With PET-OMAD-S (machine-learned potential), we obtain for Cr3Si-type Ta3Pt an arithmetic mean of the Voigt and Reuss shear moduli of 98.50 GPa, an E_Hill of 257.9 GPa, an elastic modulus C11 of 421.0 GPa, an elastic modulus C12 of 127.0 GPa, an elastic modulus C44 of 74.97 GPa and a VRH Poisson's ratio of 0.309.
With DFT (PBEsol), we obtain for MgCd3Te4 in Amm2 (remark: without LO-TO splitting) a highest Γ-point phonon frequency of 250 cm^-1.
Calculations on MgHfRhGa in F-43m with DFT (r2SCAN) yield an E_form of -0.6 eV atom⁻¹.
With DFT (PBEsol), we obtain for NbNi3 in Pm-3m a magnetic moment per atom of 0.1 μ_B/atom.
Calculations on B20 CrGe with DFT (PBEsol) yield a calculated band gap of 0.0 eV.
With DFT-LDA, we obtain for SnS2 in Fd-3m (-3.6% uniaxial strain along [001]) a strain energy of 4.836 meV per atom and a uniaxial stress (tension positive) of -1.851 GPa.
With CAM-B3LYP, we obtain for SnAsS3 in R-3 a calculated band gap of 4.0 eV.
With hybrid DFT (HSE06), we obtain for Sc3HfZr2Ni6 in C2/m an E_form of -0.4 eV atom⁻¹.
Calculations on Zn4S2SeTe in Pm (-1.6% uniaxial strain along [100]) with DD-RSH-CAM yield a calculated band gap of 2.5 eV.
Calculations on In2AlN3 in P3m1 (-3% biaxial strain in the (0001) plane, other dimensions held) with M06-HF yield a calculated band gap of 7.7 eV.
Calculations on Ba2P2O7 in C2/m with AM05 yield an effective mass of electrons of 0.49 m_0.
With DFT (PBEsol), we obtain for RbMgSbI6 in P312 (at 2 GPa) a mean electronic dielectric constant ε∞ of 5.170, a n∞ (orientational average) of 2.274 and a birefringence (ne − no) of -0.166.
With optB88-vdW, we obtain for Al4GaN5 in Immm a calculated lowest direct band-gap energy E_dir of 3.459 eV.
With hybrid DFT (HSE06), we obtain for AlB3N3P in R3m a lowest ω_opt(Γ) (< 0 if imaginary) of 153.3 cm^-1.
With DFT (r2SCAN), we obtain for RbAuC2 in P4/mmm (-3% uniaxial strain along [001]) a lowest ω_opt(Γ) (< 0 if imaginary) of 32.30 cm^-1, a mean electronic dielectric constant ε∞ of 4.095, a n∞ (orientational average) of 2.024 and a birefringence (ne − no) of 1.004.
With DFT-LDA, we obtain for SiGe in R-3m a lowest ω_opt(Γ) (< 0 if imaginary) of 58.67 cm^-1.
With PET-OMat-S (machine-learned potential), we obtain for NbAl2Mn3 in P4/mmm a lowest ω_opt(Γ) (< 0 if imaginary) of 128.4 cm^-1.
With PET-OMat-S (machine-learned potential), we obtain for Al3BP3N in Pmm2 a lowest ω_opt(Γ) (< 0 if imaginary) of -569.2 cm^-1.
Calculations on hexagonal delafossite YCuO2 (+0.8% biaxial strain in the (10-10) plane) with WC yield a strain energy of 1.543 meV per atom and an average in-plane normal stress (+ tensile, − compressive) of 2.006 GPa.
With DFT (PBEsol), we obtain for In2O3 in C2/m (remark: without LO-TO splitting) a highest Γ-point phonon frequency of 624 cm^-1. When In2O3 (cubic bixbyite, Ia-3) is measured, the highest zone-centre phonon is 636.2 cm⁻¹ (single crystal, 10 K, Raman spectroscopy).
With hybrid DFT (HSE06), we obtain for Mg3Hg2Te5 in R3m (at 1 GPa) a calculated lowest direct band-gap energy E_dir of 1.259 eV.
With DFT (r2SCAN), we obtain for GeSn6C in P3m1 a volume per atom of 29 Å^3/atom.
With vdW-DF-cx, we obtain for YCuAl2 in Cmcm an electronic density of states near the Fermi level (within about 0.2 eV) of 0.412 states/eV per atom.
With DFT (PBEsol), we obtain for SrPdAgGe2 in F222 a volume per atom of 20 Å^3/atom.